Computed values

Formula  Symmetry  Case  Functional  Remark  Result  lab value
ZnO  -  under biaxial strain of +1.2% in the (101̄0) plane  rigid-ion Morse (force field)  without LO-TO splitting  ω_max(Γ) 650 cm⁻¹  unstrained ZnO (P63mc): highest zone-centre phonon = 551.7 cm⁻¹ (single crystal, 10 K, inelastic neutron scattering)
monoclinic K₃Tl₂InI₆  Cm, no. 8  -  WC  -  harmonic average of the effective mass of holes over crystal directions 1.397 m₀; energy of mixing ΔE_mix (reference states: KTlI₂ and KInI₂, both in space group R3m) -0.027 meV/atom  -
orthorhombic ordered Ga₀.₇₅Al₀.₂₅P₀.₅Sb₀.₅  Cmm2, no. 35  -  PET-OMAD-S (machine-learned potential)  -  volume 24.1 Å³ per atom  -
orthorhombic SrPb₂F₆  Immm, no. 71  -  PBEsol  -  frequency of the lowest Γ-point optical mode (negative values denote imaginary frequencies) 54.64 cm⁻¹; one-third of the trace of the high-frequency dielectric tensor 3.025; mean long-wavelength refractive index 1.739  -
tetragonal perovskite SrHfO₃  -  under biaxial strain of +1.5% in the (110) plane  HSE06+BSE  -  binding energy of the first direct exciton 0.544 eV; index of refraction at 589 nm (excitons included) 2.137  -
orthorhombic ordered In₀.₂₅Ga₀.₂₅Al₀.₅N  Amm2, no. 38  -  r2SCAN  -  volume 11.9 Å³ per atom  -
Ru5Ge  P2/m  -  LDA  doubtful: it includes the strain energy of another functional's geometry  enthalpy of formation 0.09 eV atom⁻¹  -
LaPdInGa2  F222  -  PBEsol  -  volume 20.4 Å³ per atom  -